According to DFT (LDA), a sheet of CdHfCl6 (space group R3) (3 layers) (remark: doubtful: the reference from which the result counts may be unsound) has an ionisation energy of 8.14 eV.
At the DFT (LDA) level, the (10-10) surface plane of wurtzite CdTe (4.0 Å film) shows an ionisation energy of 5.64 eV. Measurements on CdTe (F-43m) find an ionisation energy of 5.9 eV (photoemission threshold).
According to HSEsol, a sheet of WSSe (remark: doubtful) has an ionisation energy of 6.23 eV.
At the r2SCAN+D3(BJ)-ATM level, the (100) surface plane of Ga2AlAs3 (space group Imm2) (10.0 Å film) shows an ionisation energy of 5.31 eV.
At the DFT-PBE level, the V_Se⁰ defect (6-fold site) in a sheet of Sb2Se2Te (under -1.5% of biaxial strain in its plane, 35-atom cell) (remark: doubtful) shows an ionisation energy of 4.84 eV.
According to r2SCAN+D4, a sheet of Bi4S3Te3 (space group C2/m) (2 layers) has an ionisation energy of 5.25 eV.
According to DFT-PBE, the (110) surface plane of zinc-blende CuCl (space group F-43m) (11.5 Å film) (remark: doubtful: the cells may differ in a second way, such as a distortion that only some of them made, so their differences needn't come from the stated change) has an ionisation energy of 5.35 eV.
At the DFT (LDA) level, the (10-10) surface plane of CdS (space group P63/mmc) (13.2 Å film) shows an ionisation energy of 5.91 eV. Experiment gives CdS (P63mc) an ionisation energy of 7.26 eV (photoemission).
According to DFT-r2SCAN, the (100) surface plane of ordered Sn0.5Si0.5O2 (space group I-4) (7.9 Å film) has an ionisation energy of 8.76 eV.
According to DFT-PBEsol, a sheet of Sn3PbO4 (remark: doubtful) has an ionisation energy of 5.47 eV.
At the DFT-PBE level, the (110) surface plane of rock-salt CaSe (10.5 Å film) shows an ionisation energy of 4.30 eV.
At the DFT-PBE level, a sheet of Na2ReI6 shows an ionisation energy of 6.04 eV.